Calculated properties

GFN1-xTB (tight binding) run on InGa2P2As (Imm2) finished: volume = 24 Å³ per atom
AM05 run on indium phosphide finished: shear modulus (Hill average) = 33.31 GPa, Young's modulus (Hill average) = 85.27 GPa, elastic constant C11 = 93.53 GPa, elastic constant C12 = 50.02 GPa, elastic constant C44 = 44.33 GPa [expt.: shear modulus 34.3 GPa (isotropic average of measured elastic constants), Young's modulus 89 GPa, C11 102.2 GPa (zinc blende, 300 K), C12 57.6 GPa (cubic ZnS structure), C44 46 GPa (single crystal, 298 K)]
DFT (PBEsol) run on CrTiNbN3 (P3m1) finished: volume = 9 Å³ per atom
LAK run on iron monoantimonide (P63/mmc), alternating spin-up and spin-down (0001) planes finished: net magnetic moment = 0.0 μB per atom
DFT (r2SCAN) run on In3GaP4 (Pmm2), (001) plane strained biaxially by +3% finished: hole mass (harmonic mean over directions) = 0.177 m_e
DFT (PBE) run on tantalum arsenide (P63mc) finished: density of states within about 0.2 eV of the Fermi level = 1.173 states/eV per atom, mean Fermi velocity = 4.010 10⁵ m/s, energy relative to the I41md structure = 736.0 meV/atom
rSCAN run on TiGeSi2O8 (Immm) finished: hole mass (harmonic mean over directions) = 1.466 m_e
TPSS run on Hf2ZrTiSi4 (Pm), (010) plane strained biaxially by +1.6% finished: calculated band gap = 0.0 eV
r²SCAN+D3(BJ) run on In2Ga2SSe3 (P3m1) finished: volume = 26 Å³ per atom
DFT (PBE) run on SnSSe, nanosheet, cell parameters taken from WSSe (remark: doubtful) finished: work function = 5.4 eV
DFT (r2SCAN) run on LaYAl2O6 (P-3m1) finished: volume = 13 Å³ per atom
DFT (r2SCAN) run on Cu2SnWO6 (R-3) finished: calculated band gap = 0.8 eV
SevenNet-l3i5 (machine-learned potential) run on Sc3AlN4 (Pm), -3% (010) biaxial strain, out-of-plane dimension fixed finished: energy relative to the unstrained cell = 22.22 meV/atom, mean in-plane stress, positive in tension = -10.23 GPa
DFT (r2SCAN) run on GaBAsSb (R3m) finished: density of states within about 0.2 eV of the Fermi level = 0.333 states/eV per atom, mean Fermi velocity = 9.458 10⁵ m/s
DFT (LDA) run on matlockite-type BaFCl (P4/nmm) finished: calculated band gap = 5.2 eV
DFT (PBEsol) run on HfZrGeTiO8 (I-4) finished: density = 6.862 g/cm³, mean distance to the nearest neighbour = 1.867 Å, lattice constant a = 4.902 Å, lattice constant c = 10.44 Å, mean distance from the Ti site to its 4 nearest neighbours = 1.849 Å
HSE06+D3(BJ)-ATM run on ZrTiN2O (Cc), -3% (001) biaxial strain, out-of-plane dimension fixed finished: calculated smallest direct gap = 3.030 eV
r²SCAN+SOC run on TiMoTe4, nanosheet finished: work function = 4.9 eV
r²SCAN+rVV10 run on TaTiSi2 (Cmmm) (remark: doubtful: it includes the strain energy of another functional's geometry) finished: formation energy = -0.4 eV per atom
PET-OMat-S (machine-learned potential) run on manganese diboride (P6/mmm), (0001) plane strained biaxially by +1.5% finished: energy relative to the unstrained cell = 7.732 meV/atom, mean in-plane stress, positive in tension = 10.77 GPa
DFT (LDA) run on Y6InC2Pb (P4/mmm) finished: formation energy = -0.6 eV per atom
rSCAN run on PbGeSi14 (P-42m) (remark: doubtful: the gap is so narrow that the bands may be inverted) finished: hole mass (harmonic mean over directions) = 0.191 m_e
revPBE run on vanadium dioxide(B) finished: net magnetic moment = 0.3 μB per atom
optB88-vdW run on TaNiGeSi (Pm) finished: density of states within about 0.2 eV of the Fermi level = 0.426 states/eV per atom
DFT (PBEsol) run on fcc cobalt finished: elastic constant C12 = 202.5 GPa, elastic constant C44 = 171.3 GPa, largest spin moment on one atom = 1.690 μB, Poisson's ratio (Hill average) = 0.292, longitudinal speed of sound in a polycrystal = 6.598 km/s, transverse speed of sound in a polycrystal = 3.574 km/s [expt.: C12 160 GPa (298 K), C44 92 GPa (298 K), Poisson's ratio 0.337 (β (fcc), 298 K); Co (P63/mmc): longitudinal speed of sound 5.73 km/s (298 K), transverse speed of sound 3.1 km/s (293 K); Co (cubic close-packed (fcc), nanocrystalline, Fm-3m): ordered moment 1.8 μB (film, 21.6 nm, for Co, 300 K, SQUID magnetometry)]
DFT (PBE) run on CsCl-type TaW finished: volume = 17 Å³ per atom
PBE0 run on indium nitride finished: calculated smallest direct gap = 1.189 eV [expt.: band gap 0.7 eV (photoluminescence)]
PET-OMAD-S (machine-learned potential) run on Ga4P3Sb (R3m), cell parameters taken from In4P3Sb finished: lowest optical phonon at the zone centre (negative if imaginary) = 43.04 cm⁻¹
SevenNet-l3i5+D3(BJ) (machine-learned potential) run on Mg4CdO5 (Immm), at 2 GPa finished: lowest optical phonon at the zone centre (negative if imaginary) = 101.6 cm⁻¹
DFT (PBEsol) run on titanium orthosilicate (Imm2) (remark: doubtful) finished: mean electron effective mass = 4.60 electron masses
DFT (PBE) run on indium tantalate (Cmmm), +2% (100) biaxial strain, out-of-plane dimension fixed finished: calculated smallest direct gap = 2.334 eV
DFT (r2SCAN) run on Cd2MgTe3 (I-4m2) finished: shear modulus (Hill average) = 13.97 GPa, Young's modulus (Hill average) = 37.49 GPa, elastic constant C11 = 62.32 GPa, elastic constant C12 = 22.84 GPa, elastic constant C13 = 33.73 GPa